formula  symmetry  system  measured  method  remark  volume [Å³/atom]
Mn1 Te2  R-3m, no. 166  under biaxial strain of -1.6% in the (0001) plane  unstrained Mn1 Te2 (Pa-3): volume = 27.89 Å³/atom (diffraction)  rev-vdW-DF2  -  25.0
Zr4CoNi  I422  -  -  HSE12  -  18.3
Co1 Ga1 Ru1 V1  F-43m, no. 216  -  -  MACE-MPA-0 (machine-learned potential)  -  12.8
Al3 As2 Sb1  P-3m1, no. 164  -  -  PET-OMat-S (machine-learned potential)  -  20.4
NaHg  R-3m  at 4 GPa  NaHg (Cmcm) at ambient pressure: volume = 25.26 Å³/atom (diffraction)  PBEsol  -  22.1
Mg1 S6 Se1 Zn6  R3m, no. 160  -  -  PET-OMat-S+D3(BJ) (machine-learned potential)  -  20.3
rocksaline MgWN2  -  -  -  PBEsol  -  9.6
Li2 O3 Sn1  Cmc2_1, no. 36  -  -  MACE-MPA-0 (machine-learned potential)  -  12.4
Co1 Fe1 Ta2 Zr2  P42_12, no. 90  -  -  MS1  -  16.5
C2 Fe1 Y1  P4/nmm, no. 129  -  -  r2SCAN  doubtful  11.8
Au1 Cu2 Pd6 Sn3  Pmmm, no. 47  under biaxial strain of -0.75% in the (010) plane  -  SevenNet-0 (machine-learned potential)  -  16.3
Fe2 Hf3 Si4  C2/m, no. 12  -  -  PET-OMat-S (machine-learned potential)  -  15.1
tetragonal CaTiO3  I4/mcm, no. 140  uniaxially strained by -0.75% along [001]  unstrained CaTiO3 (I4/mcm): volume = 11.76 Å³/atom (298 K, diffraction)  rigid-ion Morse (force field)  -  11.3
AgPtB  P-3m1  -  -  PET-OMAD-S (machine-learned potential)  -  13.0
GeI4  I-42m  at 6 GPa  GeI4 (Pa-3) at ambient pressure: volume = 42.02 Å³/atom (diffraction)  rVV10  -  32.8
MgSiO3 post-perovskite  -  under biaxial strain of -3% in the (001) plane  unstrained MgSiO3 (Pbca): volume = 10.42 Å³/atom (diffraction)  PET-OMAD-S (machine-learned potential)  -  7.8